compound; symmetry; system; functional; calculated band gap Eg [eV]; observed
monoclinic Al2Si2O7; C2/c; -; HSE06; 7.17; -
orthorhombic Ga2Li2GeS6; Fdd2; -; r2SCAN; 3.00; band gap = 3.36 eV (orthorhombic, approximate)
rhombohedral ordered Mg0.8Zn0.2Se; R3m; -; DD-r²SCANH with spin-orbit coupling; 3.71; -
rhombohedral TiCaAs2; R-3m; -; r2SCAN; 0.00; -
monoclinic SnHgAg2TeS3; Cm; -; G0W0 with spin-orbit coupling; 0.55; -
NaAgO; I4/mmm; -; HSE06; 2.42; -
tetragonal ordered Mg0.5Hg0.5S; I-42d; -; DD-RSH-CAM with spin-orbit coupling; 2.88; -
cubic Zn3Ta3N; Fd-3m; -; HSE06; 0.00; -
wolframite TaInO4; P2/c; start: r²SCAN; GW (G0W0@r²SCAN); 5.71; -
monoclinic SiTeS; P21/c; -; HSE06; 2.67; -
hexagonal NiZr6Te2; P-62m; -; r2SCAN; 0.00; -
rhombohedral YSb3Te6; R-3m; -; HSE06; 1.07; -
trigonal CaGe4O9; P321; -; HSE06; 5.12; -
cubic ZrBaO3; Pm-3m; -; an optimally tuned hybrid with spin-orbit coupling; 5.28; band gap = 4.93 eV (powder, diffuse reflectance)
LaPd6Cu6; Immm; -; r2SCAN; 0.00; -
tetragonal BeZn3O4; I-42m; -; DD-RSH-CAM with spin-orbit coupling; 4.90; -